Computed values

Cd2Cu2PAs (No. 187) | PET-MAD-S 1.6 (machine-learned potential) | cell volume per atom 18 A^3/atom
Kr (P63/mmc) | r²SCAN+D3(BJ) | cell volume per atom 46 A^3/atom
TiMoInC (No. 186) | r2SCAN | cell volume per atom 15 A^3/atom
WSe2 (No. 187), under 4 GPa | r²SCAN+D3(BJ) | cell volume per atom 21 A^3/atom; vs experiment: WSe2 (P63/mmc) at ambient pressure: volume = 20.15 Å³/atom (diffraction)
Ba4CaTe5 (R-3m) | PBEsol | cell volume per atom 40 A^3/atom
CuAgSc2S3Te (No. 8) | HSE06 | cell volume per atom 25 A^3/atom
Ga6AlInAs7Sb (No. 8), uniaxial strain ∥ [001]: -1% | PET-OMat-S (machine-learned potential) | cell volume per atom 25 A^3/atom
InGaAsSb (No. 123), under 1 GPa | BEEF-vdW | cell volume per atom 25 A^3/atom
TaRh5 (No. 65) | MACE-MPA-0 (machine-learned potential) | cell volume per atom 15 A^3/atom
InGa3Al4N8 (No. 160) | MACE-MPA-0+D3(BJ) (machine-learned potential) | cell volume per atom 11 A^3/atom
α-Ti, (11-20) biaxial strain, ε = +0.5% | GFN1-xTB (tight binding) | cell volume per atom 18 A^3/atom; vs experiment: unstrained Ti (P63/mmc): volume = 17.64 Å³/atom (diffraction)
TiIn7 (No. 225) | r2SCAN | cell volume per atom 24 A^3/atom
HgS (No. 160) | PBEsol | cell volume per atom 26 A^3/atom; vs experiment: HgS (F-43m): volume = 25.05 Å³/atom (diffraction)
Ru7Al3 (No. 12) | HSE12s | cell volume per atom 13 A^3/atom
GdMnRuGe2 (I-4m2) | PET-OMat-S (machine-learned potential) | cell volume per atom 18 A^3/atom
Pt2CuZn (No. 139) | TM | cell volume per atom 14 A^3/atom